Calculated properties

Q: What does PBE give for hexagonal Mn3Pt [No. 194]?
A: The calculated energy band gap is 0.00 eV.
Experimentally, Mn3Pt (cubic L1_2, Pm-3m) has a band gap of 0 eV (metallic, no gap).

Task: estimate the r2SCAN0 result for WZ aluminum arsenide.
Answer: calculated energy band gap 3.32 eV
In experiments on AlAs (zincblende, F-43m), the band gap is 2.13 eV (300 K).

Task: estimate the LDA result for tetragonal Au8O3S [No. 111] (+1.6% biaxial strain parallel to (001)).
Answer: calculated energy band gap 0.41 eV

Q: What does LDA give for tetragonal ZrGeTe [No. 129] (+2.4% strain along [001], no Poisson relaxation)?
A: The calculated energy band gap is 0.00 eV.
Experimentally, unstrained ZrGeTe (tetragonal ZrSiS-type (PbFCl-type), P4/nmm) has a band gap of 0 eV (metallic, no gap).

Q: What does PBEsol give for ZnCdCo4O8 [F-43m]?
A: The calculated energy band gap is 0.53 eV.

Q: What does HSE06@PBE give for monoclinic ordered Sn0.5Si0.5O2 [No. 3]?
A: The calculated energy band gap is 4.26 eV.

Task: estimate the PBEsol result for RbSnBr3 [Pm-3m] (+1% biaxial strain in the (111) plane).
Answer: calculated energy band gap 0.21 eV

Q: What does PBEsol give for orthorhombic ordered SnS1.5Se0.5 [No. 46] (biaxially strained by +2% in the (001) plane, cell otherwise fixed)?
A: The calculated energy band gap is 0.66 eV.

Task: estimate the GW (G0W0 from LDA) result for tetragonal ordered Hf0.5Zr0.5O2 [No. 115] (+2.4% biaxial strain parallel to (001)).
Answer: calculated energy band gap 5.59 eV

Q: What does revTPSS give for hexagonal TaNbCN [No. 187] (+2% biaxial strain parallel to (0001))?
A: The calculated energy band gap is 0.00 eV.

Q: What does rev-vdW-DF2 give for hexagonal TiWAl [No. 187]?
A: The calculated energy band gap is 0.00 eV.

Task: estimate the mBJ result for Zn2SiGeN4 [Pc] (+1% biaxial strain in the (001) plane).
Answer: calculated energy band gap 3.72 eV

Q: What does PBE give for Sc2MnS4Cl2 [I4/mmm] (+2.25% shear strain between [110] and [001])?
A: The calculated energy band gap is 0.00 eV.

Task: estimate the WC result for hexagonal MgFBr [No. 194] (+2.4% strain along [1-100], no Poisson relaxation).
Answer: calculated energy band gap 3.81 eV

Q: What does HSE06@PBE give for hexagonal boron nitride?
A: The calculated energy band gap is 4.82 eV.
Measurements on it find a band gap of 6.4 eV (hexagonal, approximate).

Q: What does HSE06 give for cubic cesium aluminate (CsAlO2) [No. 227]?
A: The calculated energy band gap is 6.16 eV.